## NbMo2 (I4/mmm)
r²SCAN results
compression modulus: 240 GPa

## tetragonal TaN (I41md, No. 109)
PET-OMAD-S (machine-learned potential) results
compression modulus: 310 GPa
experimental value: TaN (phase not stated): bulk modulus 288 GPa

## rock-salt SrTe (Fm-3m)
PBEsol results
compression modulus: 36 GPa
experimental value: bulk modulus 40 GPa

## alpha-Zr (P63/mmc, No. 194)
PBEsol results
compression modulus: 99 GPa
experimental value: bulk modulus 89.8 GPa

## monoclinic Ga2AlP2Sb (Cm, No. 8)
PET-OMat-S+D3(BJ) (machine-learned potential) results
compression modulus: 70 GPa

## tetragonal YGaN2 (P-4m2, No. 115)
PBEsol results
compression modulus: 137 GPa

## orthorhombic HfPtSi (Pnma, No. 62)
PET-OMAD-S (machine-learned potential) results
compression modulus: 187 GPa

## AuCu3-type YSn3
PET-MAD-S 1.6 (machine-learned potential) results
compression modulus: 56 GPa

## tetragonal TiAgIr2 (P4/mmm, No. 123)
PBEsol results
compression modulus: 253 GPa

## brucite MgH2O2, (0001) plane strained biaxially by +1%
PBE+D3(BJ) results
compression modulus: 54 GPa
experimental value: unstrained MgH2O2 (brucite, P-3m1): bulk modulus 42 GPa

## tetragonal GaAl2As2Sb (I-4m2, No. 119)
PBEsol results
compression modulus: 64 GPa

## tetragonal Ti2CuAl (P4/mmm, No. 123)
PBEsol results
compression modulus: 131 GPa

## CdHgS2 (P-4m2)
PET-OMAD-S (machine-learned potential) results
compression modulus: 59 GPa

## tetragonal Al4SbAs3 (I-42m, No. 121)
PBEsol results
compression modulus: 67 GPa

## cubic VW3 (Fm-3m, No. 225)
PBEsol results
compression modulus: 297 GPa

## tetragonal Ga2ScN3 (I-4m2, No. 119)
PBEsol results
compression modulus: 170 GPa

## orthorhombic TaWAl6 (Cmmm, No. 65)
PBEsol results
compression modulus: 146 GPa

## Ba3SrF8 (Pm-3m)
PBEsol results
compression modulus: 65 GPa

## wurtzite CdTe (P63mc, No. 186)
PBEsol results
compression modulus: 42 GPa
experimental value: CdTe (F-43m): bulk modulus 43.7 GPa

## cubic KLi3F4 (Pm-3m, No. 221)
PBEsol results
compression modulus: 50 GPa

## rhombohedral Ca2PI (R-3m, No. 166)
PET-OMAD-S (machine-learned potential) results
compression modulus: 34 GPa

## Ta3Al5 (P4/mmm)
PET-OMat-S (machine-learned potential) results
compression modulus: 140 GPa

## TiAgIrAl (F-43m)
PET-OMAD-S (machine-learned potential) results
compression modulus: 176 GPa

## SiSn (R-3m)
PBEsol results
compression modulus: 54 GPa

## rutile SnO2 (P42/mnm)
PBEsol results
compression modulus: 192 GPa
experimental value: bulk modulus 205 GPa

## hexagonal TiWAlC (P63mc, No. 186)
MACE-MPA-0 (machine-learned potential) results
compression modulus: 213 GPa

## rock-salt HfC
r²SCAN results
compression modulus: 246 GPa
experimental value: bulk modulus 241 GPa (298 K)

## rock-salt CaSe, external pressure of 6 GPa
PBEsol results
compression modulus: 76 GPa
experimental value: CaSe (Fm-3m) at ambient pressure: bulk modulus 51 GPa (equation of state)

## α-cristobalite SiO2
PBEsol results
compression modulus: 14 GPa
experimental value: bulk modulus 11.5 GPa (single crystal, X-ray diffraction under pressure)

## rhombohedral ScGaN2 (R-3m, No. 166)
PET-OMAD-S (machine-learned potential) results
compression modulus: 219 GPa

## tetragonal NiRuAl2 (P4/mmm, No. 123)
PBE results
compression modulus: 177 GPa

## TiSiC2 (P3m1), +2.25% uniaxial strain along [11-20]
PBEsol results
compression modulus: 169 GPa